We ran r2SCAN on orthorhombic LaPtO3 (No. 57) and found that its formation energy is -2.19 eV per atom.
When double perovskite Ba2ScNbO6 (No. 225) is calculated with r2SCAN, the formation energy is -3.42 eV per atom.
We ran r2SCAN+rVV10 on tetragonal SrAu2F12 (No. 115) and found that its formation energy is -1.70 eV per atom.
When monoclinic Ta2Te3 (No. 12) is calculated with r2SCAN+rVV10, the formation energy is -0.42 eV per atom.
When Sr7Nb6O21 (R-3) is calculated with r2SCAN, the formation energy is -3.18 eV per atom.
When tetragonal Cu2InBS4 (No. 82) is calculated with r2SCAN, the formation energy is -0.52 eV per atom.
When MnV2Se4 (C2/m) is calculated with r2SCAN, the formation energy is -0.98 eV per atom.
We ran r2SCAN+rVV10 on CsNiCl3-type CsCdBr3 and found that its formation energy is -1.50 eV per atom. When it is measured, the formation enthalpy is -743 kJ/mol (powder, 298.1 K, solution calorimetry).